Ba6Al4(B6O13)(B6O14)(BO3)2 (P-1): theory against experiment

Volume: calculated: rev-vdW-DF2 12.56 Å³/atom; vdW-DF2 13.24 Å³/atom; HSE06+D3 12.26 Å³/atom; DFT (PBEsol) 12.44 Å³/atom; PBE0 12.62 Å³/atom; BEEF-vdW 13.06 Å³/atom; AM05 12.65 Å³/atom; HSEsol 12.27 Å³/atom; r2SCAN+D3 12.41 Å³/atom; DFT (LDA) 11.96 Å³/atom; hybrid DFT (HSE06) 12.63 Å³/atom; DFT (PBE) 12.95 Å³/atom; DFT (r2SCAN) 12.56 Å³/atom; r2SCAN+rVV10 12.36 Å³/atom | experiment: 12.44 Å³/atom (290 K, diffraction)